Compound & Space group & Case & Method & Remark & net spin moment [μB/atom] & experiment \\
\hline
L10 FePt & P4/mmm & - & GGA-PBEsol & - & 1.60 & net moment 1.7 μB/atom \\
CoCu$_2$In$_2$ & P3m1 & at 16 GPa & DFT-LDA & - & 0.00 & - \\
NaIrF6 & R-3m & - & mTASK & - & 0.25 & - \\
tetragonal SrRuO$_3$ & I4/mcm & -1% uniaxial strain along [001] & GGA-PBEsol & - & 0.31 & unstrained SrRuO3 (GdFeO3-type orthorhombic perovskite, Pnma): saturation moment per atom 0.32 μB (approximate) \\
MnFe$_2$Si & Fm$\bar{3}$m & +0.8% biaxial strain in the (110) plane & MVS & - & 1.70 & unstrained MnFe2Si (L2_1, Fm-3m): saturation moment per atom 0.583 μB \\
MnCo$_2$Ge & Fm$\bar{3}$m & - & WC & - & 1.25 & saturation moment per atom 1.25 μB (polycrystal, 4.2 K, magnetisation at 70 kOe) \\
RbCrS2 & R3m & -2% biaxial strain in the (10-10) plane & r²SCAN & - & 0.75 & - \\
TiCoNiAl & F$\bar{4}$3m & - & OFR2 & - & 0.42 & - \\
Ti2CoH2 & I4/mmm & - & r²SCAN & - & 0.20 & - \\
Co9CuPd2 & Immm & - & GGA-PBEsol & - & 1.33 & - \\
EuMg$_2$Au & Cmcm & - & PBEsol+U & - & 1.83 & - \\
Ca4MnFeN4 & Cm & - & HSE & not the ground state & 0.50 & - \\
Hf$_3$Co$_3$Ni$_3$In$_2$Ga & Imm2 & - & WC & - & 0.05 & - \\
SrCaTi$_2$F$_{10}$ & C2 & - & GGA-PBEsol & - & 0.14 & - \\
SrRuTeO6 & P312 & at 5 GPa & GGA-PBEsol & - & 0.22 & - \\
FeIr$_3$ & P6$_3$/mmc & - & r²SCAN & not the ground state & 0.83 & - \\
Mn$_3$Cu & Pm$\bar{3}$m & on the lattice of Mn3Pt & GGA-PBEsol & - & 0.50 & - \\
Cu3Au-type Mn$_3$Ge & - & -1.2% uniaxial strain along [001] & HSE & - & 3.21 & unstrained Mn3Ge (D0_22, I4/mmm): saturation moment per atom 0.23 μB (298 K, composition Mn3.4Ge) \\
LaNiMnGe$_2$ & F222 & - & HISS & - & 0.90 & - \\
ZnMnP & P4/nmm & - & r2SCAN+rVV10 & - & 0.80 & - \\
NiFBr & P21/m & - & r²SCAN & - & 0.67 & - \\
YTiSe & P4/nmm & - & rSCAN & - & 0.27 & - \\
Sr$_2$IrRuFe$_2$Si$_4$ & C222 & - & HSEsol & - & 0.33 & - \\
GdRh2In & I4/mmm & - & GGA-PBEsol & - & 1.77 & - \\
Ru$_2$Co$_3$Ag & P4/mmm & - & r2SCAN-L & - & 0.78 & - \\
manganese tungstate & P-1, triclinic & on the lattice of CuWO4 & HSE & - & 0.83 & - \\
SrCaIr$_2$Fe$_2$Sn$_4$ & C222 & - & GGA-PBEsol & not the ground state & 0.38 & - \\
Ca$_2$MnTeO$_6$ & Fm$\bar{3}$m & - & GGA-PBEsol & not the ground state & 0.49 & - \\
MnF3 & Pm-3m & - & GGA-PBEsol & - & 1.00 & - \\
Cr$_2$FeIr$_9$ & P$\bar{3}$m1 & - & PBEsol+SOC & - & 0.41 & - \\
CaMo2O4 & I41/amd & +1.2% uniaxial strain along [100] & AM05 & - & 0.00 & - \\
LaPdMnGe2 & I-4m2 & at 20 GPa & DFT-LDA & - & 0.00 & - \\